Within PBEsol0, ordered Sn₀.₂₅Si₀.₇₅ [R3m] (+3% uniaxial strain along [0001], other dimensions held) (remark: doubtful: it includes the strain energy of another functional's geometry) is found to have a strain energy E_s of 10.27 meV/atom. ordered Si₀.₅Ge₀.₅ [Pmma] was studied in PET-OMAD-S (machine-learned potential), where its min. optical phonon freq. at Γ (imag. as negative) equals 93.85 cm⁻¹. Experimentally, TiO2 (Pbca) has a formation enthalpy of -941.8 kJ/mol (brookite, 298 K). brookite titanium dioxide was studied in DFT-LDA, where its E_form equals -3.40 eV/atom. Within DFT (PBE), Al₄C₅HfZr [R3m] (-1.6% biaxial strain in the (0001) plane) is found to have a near-Fermi-level density of states (DOS, window half-width ≈ 0.4 eV) of 0.155 states/eV per atom, a strain energy E_s of 9.183 meV/atom and a mean in-plane stress (negative in compression) of -7.894 GPa. C₂N₃Ti₅ [I4/mmm] (+1.5% uniaxial strain along [001]) was studied in DFT (PBE), where its a-axis length equals 3.019 Å, its lattice parameter c equals 21.74 Å, its mass per unit volume equals 5.119 g/cm3, its average nearest-neighbor distance ⟨d_NN⟩ equals 2.135 Å, its shortest C–neighbor distance in the first coordination shell equals 2.134 Å and its maximum distance from C to its first-shell neighbors equals 2.180 Å. As measured, ScAs (Fm-3m) has a formation enthalpy of -268 kJ/mol, or -1.39 eV/atom (298 K, thermochemical tables). Within DFT (PBEsol), scandium arsenide [P6₃/mmc] (started as wurtzite) is found to have an E_form of -1.15 eV/atom. Within DFT (PBEsol), PbSiGe2 [P-4m2] (on the lattice of SnSiGe2) (remark: doubtful) is found to have a near-Fermi-level density of states (DOS, window half-width ≈ 0.2 eV) of 0.079 states/eV per atom. CaMnN₂ [P6₃/mmc] (no spin) was studied in DFT (PBEsol), where its calculated energy gap equals 0.00 eV. Cu₃InO₂ [R3̄m] was studied in DFT (PBEsol), where its atomic volume equals 15.4 A^3/atom. Within DFT (PBEsol), GeSi₂Ti₂Zr [Cmmm] (at 15 GPa) is found to have a near-Fermi-level density of states (DOS, window half-width ≈ 0.2 eV) of 0.478 states/eV per atom. BaHfN₂ [R3m] (+2.4% biaxial strain in the (0001) plane, other dimensions held) was studied in DFT-LDA, where its strain energy E_s equals 15.03 meV/atom and its mean in-plane stress (negative in compression) equals 5.080 GPa. GeHf₂O₈Si [I4̄] (-3% biaxial strain in the (110) plane) was studied in HSE06@PBE, where its calculated energy gap equals 6.36 eV.